{"compound": "Sc₃RhCo₂", "space_group": "P4/mmm, tetragonal", "method": "r2SCAN", "formation energy [eV per atom]": -0.59}
{"compound": "Be3HgS4", "space_group": "P-43m", "method": "PBEsol", "formation energy [eV per atom]": -0.79}
{"compound": "Mg₂GaAl₃O₈", "space_group": "R3m, rhombohedral", "method": "LDA", "remark": "doubtful: it includes the strain energy of another functional's geometry", "formation energy [eV per atom]": -3.09}
{"compound": "AlIn2Si3C3N3", "space_group": "P31m", "method": "r2SCAN", "formation energy [eV per atom]": -0.47}
{"compound": "In₄AlAs₃Sb₂", "space_group": "R3m, rhombohedral", "method": "HSE06", "remark": "doubtful: it includes the strain energy of another functional's geometry", "formation energy [eV per atom]": -0.29}
{"compound": "Ta₂CSeS", "space_group": "P2/m, monoclinic", "method": "LDA", "remark": "doubtful: it includes the strain energy of another functional's geometry", "formation energy [eV per atom]": -0.95}
{"compound": "Y₃Cu₄Si₃Ge", "space_group": "Imm2, orthorhombic", "method": "r2SCAN", "formation energy [eV per atom]": -0.69}
{"compound": "Zr₂N", "space_group": "I4₁/amd, tetragonal", "method": "PET-OMat-S (machine-learned potential)", "formation energy [eV per atom]": -1.29}
{"compound": "Ta3Nb3Mo2", "space_group": "R-3m", "method": "SOGGA", "formation energy [eV per atom]": -0.05}
{"compound": "AlGaSn₂Te₂", "space_group": "P2/m, monoclinic", "method": "LDA", "remark": "doubtful: it includes the strain energy of another functional's geometry", "formation energy [eV per atom]": -0.12}
{"compound": "ReTe2", "space_group": "Pa-3", "method": "PET-OMat-S (machine-learned potential)", "formation energy [eV per atom]": 0.24}
{"compound": "Sc₂ZrZn", "space_group": "P4/mmm, tetragonal", "method": "HSE06", "remark": "doubtful: it includes the strain energy of another functional's geometry", "formation energy [eV per atom]": -0.20}
{"compound": "La₂Y₄Sn₃O₂", "space_group": "I4/mmm, tetragonal", "method": "vdW-DF2", "remark": "doubtful: it includes the strain energy of another functional's geometry", "formation energy [eV per atom]": -1.60}
{"compound": "CuCoTiSe4", "space_group": "Imma", "method": "r2SCAN", "formation energy [eV per atom]": -0.70}
{"compound": "Hf₃PtSe₈", "space_group": "C2/m, monoclinic", "method": "N12", "remark": "doubtful: it includes the strain energy of another functional's geometry", "formation energy [eV per atom]": -0.99}
{"compound": "WMo₂Ga", "space_group": "P4₂/mmc, tetragonal", "method": "PET-OMAD-S (machine-learned potential)", "formation energy [eV per atom]": -0.11}
{"compound": "InCuGa2O4", "space_group": "P-6m2", "method": "PBEsol", "formation energy [eV per atom]": -1.47}
{"compound": "Au₅Sn", "space_group": "R32, rhombohedral", "method": "LDA", "formation energy [eV per atom]": -0.06, "experiment": "formation enthalpy = -34.8 kJ/mol (ζ′, hcp)"}
{"compound": "AgBO2", "space_group": "I-42d", "method": "r2SCAN", "formation energy [eV per atom]": -1.55}
{"compound": "Ge₅S₂Se₂Te", "space_group": "Cm, monoclinic", "method": "PBEsol", "formation energy [eV per atom]": -0.21}
{"compound": "HfPdGa₂", "space_group": "Pnma, orthorhombic", "method": "r2SCAN+SOC", "remark": "doubtful: it includes the strain energy of another functional's geometry", "formation energy [eV per atom]": -0.65}
{"compound": "FeSi-type PdGa", "method": "PET-OMat-S (machine-learned potential)", "formation energy [eV per atom]": -0.66, "experiment": "formation enthalpy = -143 kJ/mol (give or take 0.024, by high-temperature direct synthesis calorimetry)"}
{"compound": "In₂GaAlN₂P₂", "space_group": "P1, triclinic", "method": "PBEsol", "remark": "doubtful: it relaxed to a cell whose proportions differ from the given one's by over 8%", "formation energy [eV per atom]": -0.23}
{"compound": "Pt₂AuAg₈", "space_group": "C2/m, monoclinic", "method": "PET-OMAD-S (machine-learned potential)", "formation energy [eV per atom]": 0.01}